La2W3O12 (C2/c): theory against experiment

Formation energy: calculated: r2SCAN+rVV10 -2.888 eV/atom; DFT-r2SCAN -2.867 eV/atom; r2SCAN+U -2.806 eV/atom; DFT-PBEsol -2.702 eV/atom; DFT-HSE06 -2.692 eV/atom | measured: -4540 kJ/mol, or -2.768 eV/atom (formation enthalpy)
Bulk modulus: calculated: r2SCAN+U 63 GPa; DFT-r2SCAN 63 GPa | measured: 63.4 GPa (powder, diamond-anvil-cell XRD to 6 GPa)
Density: calculated: r2SCAN+U 6.55 g/cm³; DFT-r2SCAN 6.56 g/cm³; DFT-HSE06 6.5 g/cm³ | measured: 6570 kg/m³, or 6.57 g/cm³